DFT results

SiGe [R-3m] by LAK => calculated Eg 1.0 eV [lab value: Si0.5Ge0.5 (alloy, amorphous): optical gap 1.43 eV (film, hydrogenated a-Si,Ge:H, about 50 at.% Ge, magnetron sputtered, Tauc plot)]
Hf2TaS3Se3 [P3m1], biaxial ε∥ = -3.6%, (0001) plane by r²SCAN+rVV10 => calculated Eg 0.0 eV
tetragonal SrTiO3 [I4/mcm], -1% uniaxial strain parallel to [001] by LDA => calculated Eg 1.9 eV [lab value: unstrained SrTiO3 (perovskite, I4/mcm): band gap 3.26 eV (single crystal, 3 K, optical absorption)]
PbTiO3 [P4mm] by PBE0 => calculated Eg 3.5 eV
BiSbSeTe2, isolated sheet, both in-plane lattice constants changed by +0.5% by PBEsol => calculated Eg 0.7 eV
Al2NP [P3m1] by PBE0 => calculated Eg 0.9 eV
ZrCoAs [F-43m] by HSE06 => calculated Eg 1.9 eV
Sc3TaO7 [C222_1], biaxial ε∥ = +0.8%, (010) plane by PBE => calculated Eg 3.5 eV
LaF3 [Pnma], -1% uniaxial strain parallel to [100] by HSE06+D3(BJ)-ATM => calculated Eg 9.7 eV [lab value: unstrained LaF3 (P-3c1): band gap 9.7 eV]
PbMgSe2 [P3m1], at the lattice parameters of PbCdSe2 by PBEsol => calculated Eg 1.0 eV
delta-MoN [P6_3mc], -1% uniaxial strain parallel to [0001] by PBEsol => calculated Eg 0.0 eV [lab value: unstrained MoN (hexagonal, ordered, P63mc): band gap 0 eV (a metal, no gap)]
2H-CuInO2, biaxial ε∥ = +1.2%, (0001) plane by HSE06 => calculated Eg 1.5 eV
Hg3S2Se [C2] by HSE06@PBE => calculated Eg 1.6 eV
BiBa2NbO6 [P4/mmm], on the lattice of YBa2NbO6 by HSE06 => calculated Eg 0.0 eV [lab value: BiBa2NbO6 (double perovskite, R-3): band gap 2.8 eV (film, 300 K, UV-vis-NIR absorption)]
CuGaTi2S6 [P4/mmm] by HSE03 => calculated Eg 0.0 eV
CsCl-type LaMg by PBEsol => calculated Eg 0.0 eV [lab value: band gap 0 eV (a metal, no gap)]
BTaC2 [P3m1], at the lattice parameters of BVC2 by PBE => calculated Eg 0.0 eV
KF [Fm-3m] by PBEsol+D3(BJ) => calculated Eg 6.4 eV [lab value: band gap 11.0 eV (NaCl structure, approximate value)]
RuAl2 [Fddd] by r²SCAN => calculated Eg 0.2 eV [lab value: band gap 0.3 eV (polycrystal, 95% dense, Arrhenius fit of resistivity above 500 K)]
YNbCoAu [Amm2], at 12 GPa by r²SCAN => calculated Eg 0.0 eV
NdVO3 [Pm-3m] by r²SCAN+rVV10 => calculated Eg 0.0 eV
Pt4Ge3Si3 [Pm], +6.75% shear strain between [100] and [001] by PBE => calculated Eg 0.0 eV
BaPbHf2O6 [P4/mmm], biaxial ε∥ = -0.8%, (001) plane by r²SCAN => calculated Eg 4.0 eV
GaSc2H9 [P-3m1] by SCAN => calculated Eg 2.4 eV